First-principles data

Q: What does HSE06 hybrid DFT give for Cs2FeH5 (space group Cm)?
A: The calculated minimum vertical gap between the valence and conduction bands is 2.34 eV.

Task: estimate the r2SCAN meta-GGA result for murdochite-type PbCu6O8.
Answer: calculated minimum vertical gap between the valence and conduction bands 0.43 eV

Q: What does r2SCAN+rVV10 give for MgSb2O6 (space group P-31m)?
A: The calculated minimum vertical gap between the valence and conduction bands is 3.16 eV.
As measured, MgSb2O6 (P42/mnm) has an optical gap of 4.05 eV (the middle of three measurements from 3.86 to 4.3 eV, at an unstated temperature).

Task: estimate the HSE06 hybrid DFT result for LiPrS2 (space group I41/amd, no. 141) (remark: 4f levels left out).
Answer: calculated minimum vertical gap between the valence and conduction bands 2.74 eV

Task: estimate the r2SCAN meta-GGA result for CaCu2O2 (space group I41/amd, no. 141).
Answer: calculated minimum vertical gap between the valence and conduction bands 1.70 eV

Q: What does HSE06 hybrid DFT give for ordered Hg0.5Cd0.5O (space group C2/m, no. 12)?
A: The calculated minimum vertical gap between the valence and conduction bands is 1.96 eV.

Task: estimate the HSEsol result for AgHg2InTe4 (space group I-4).
Answer: calculated minimum vertical gap between the valence and conduction bands 0.42 eV, density ρ 7.05 g/cm^3 and ΔE vs. competing phases 2 meV atom⁻¹

Q: What does HSE06 hybrid DFT give for BaCuScSe3 (space group Cmcm, no. 63)?
A: The calculated minimum vertical gap between the valence and conduction bands is 1.77 eV.

Q: What does HSE06 hybrid DFT give for Bi2ScGaO6 (space group Pm)?
A: The calculated minimum vertical gap between the valence and conduction bands is 3.97 eV.

Task: estimate the HSE06 hybrid DFT result for Sr(OCN)2 (space group Fdd2, no. 43).
Answer: calculated minimum vertical gap between the valence and conduction bands 6.43 eV

Task: estimate the HSE06 hybrid DFT result for Cd2AsCl (space group P-4m2, no. 115).
Answer: calculated minimum vertical gap between the valence and conduction bands 1.49 eV

Task: estimate the HSE06 hybrid DFT result for CsMgFeTe3 (space group Cmcm, no. 63).
Answer: calculated minimum vertical gap between the valence and conduction bands 1.63 eV